hexagonal iron palladium (FePd) in P6$_3$/mmc / GGA-PBE / net moment 1.61 μB/atom; vs measured: Fe0.5Pd0.5 (alloy, Fm-3m): saturation moment per atom 1.604 μB
monoclinic Co$_7$PtGe$_7$Si in Cm, -2% biaxial strain parallel to (010) / r²SCAN+rVV10 (remark: doubtful) / density of states within about 0.4 eV of the Fermi level 0.539 states/eV per atom
ReMoS$_2$Te$_2$, 2D form / GGA-PBE / density of states within about 0.2 eV of the Fermi level 0.491 states/eV per atom
tetragonal Si$_2$GeSn in P$\bar{4}$m2, +2% biaxial (001) strain at constant perpendicular cell length / PET-MAD-S 1.6 (machine-learned potential) / lowest optical phonon at the zone centre (negative if imaginary) 91.93 cm⁻¹